First-principles data

## tetragonal LaSbTe3 (space group P4/nmm, #129)
r²SCAN+rVV10 results
density: 6.49 g/cc
E_compound − E_competing phases: 159 meV per atom
cohesive energy per atom: 3.78 eV atom⁻¹
density of states at the Fermi level: 0.27 per eV per atom

## SrLa2MnO6 (space group Pnma)
r²SCAN+U results
E_f: -3.11 eV atom⁻¹

## trigonal MnSi2B2O8 (space group P-3c1, #165)
r²SCAN+U results
shear modulus: 43 GPa
modulus of elasticity: 117 GPa

## orthorhombic CoMnB2 (space group Pmma, #51)
r2SCAN meta-GGA results
largest atom-resolved magnetic moment: 2.23 Bohr magnetons
saturation magnetisation μ_0M_s: 0.00 T
magnitude of the spin polarization at the Fermi level: 0.00 %
ferromagnetic stabilization energy relative to the lowest competing magnetic order: -18 meV per magnetic atom
experiment: Co0.5Mn0.5B (alloy, Pnma): saturation moment per atom = 0.4245 μB (VSM)

## tetragonal calcium difluoride (space group I4_1/amd, #141)
an optimally tuned hybrid (PBE-based) results
calculated difference between the minimum direct gap and the fundamental gap with the optimally tuned hybrid functional: 0.10 eV
tuned fraction of short-range exact exchange: 46.6 %
second central moment of the Wannier function used in the tuning procedure: 0.63 Å²

## orthorhombic Fe3Ta (space group Cmcm, #63)
r2SCAN meta-GGA results
density: 11.18 g/cc
E_compound − E_competing phases: 55 meV per atom
cohesive energy per atom: 5.50 eV atom⁻¹
density of states at the Fermi level: 0.50 per eV per atom

## triclinic PdFeBi2O6 (space group P-1, #2)
r²SCAN+U+rVV10 results
calculated band-gap energy: 1.24 eV

## orthorhombic RhSr2O5 (010) surface (space group Pna2_1, #33)
r2SCAN meta-GGA results
IP: 4.35 eV

## rhombohedral Ga2Cr6GeCN2 (space group R-3m, #166)
r2SCAN meta-GGA results
remark: the magnetic order is undecided
magnetic moment per atom: 0.00 Bohr magnetons per atom

## Cu3MgO4 (space group P-43n)
r²SCAN+U results
density: 5.75 g/cc

## rhombohedral Al4C3 (space group R-3m)
r²SCAN+rVV10 results
density: 2.99 g/cc
cohesive energy per atom: 5.67 eV atom⁻¹
experiment: density = 2.99 g/cm³ (theoretical density)

## hexagonal AuCaAs (space group P6_3/mmc, #194), start: HSE06
G0W0@HSE06 with spin-orbit coupling results
G0W0 class margin: 1.04 eV